Calculated properties

We ran r2SCAN+D3(BJ) on ordered GaTe0.25Se0.25S0.5 (space group P3m1) and found that its hole mass (harmonic mean over directions) is 0.272 m_e, its shear modulus (Hill average) is 20.18 GPa, its Young's modulus (Hill average) is 49.89 GPa, its elastic constant C11 is 103.6 GPa and its elastic constant C12 is 27.03 GPa.
When InPbLi2 (space group P4/mmm) is calculated with PBE, the density is 6.551 g/cm³, the mean distance to the nearest neighbour is 3.026 Å, the lattice constant a is 5.020 Å, the lattice constant c is 3.379 Å and the mean distance from the In site to its 8 nearest neighbours is 3.026 Å.
We ran r2SCAN on CdZnSn2O6 (space group R3) (-1.5% uniaxial strain along [11-20]) and found that its energy relative to the unstrained cell is 1.651 meV/atom and its uniaxial stress, positive in tension is -2.781 GPa.
We ran PET-OMat-S (machine-learned potential) on Ge2SnN4 (space group Pm) and found that its energy of formation is 0.09 eV per atom.
We ran PBEsol on GaYN2 (space group R-3m) and found that its elastic constant C13 is 100.0 GPa, its elastic constant C33 is 344.6 GPa, its elastic constant C44 is 61.72 GPa, its Poisson's ratio (Hill average) is 0.387, its longitudinal speed of sound in a polycrystal is 6.134 km/s and its transverse speed of sound in a polycrystal is 2.634 km/s.
When Na2BaS2 (space group P-3m1) is calculated with PBE+D3(BJ), the hole mass (harmonic mean over directions) is 0.895 m_e.
When ordered Al0.5Ga1.5O3 (space group Cm) is calculated with HSE06@PBE, the calculated band gap is 4.53 eV. Experimentally, Al0.5Ga1.5O3 (alloy, monoclinic beta, C2/m) has a band gap of 5.15 eV (film, XPS energy loss onset).
When Bi4P (space group I4/mmm) is calculated with PBE (remark: doubtful: the k-mesh, or the interpolation on it, may be too coarse), the density of states within about 0.2 eV of the Fermi level is 0.589 states/eV per atom.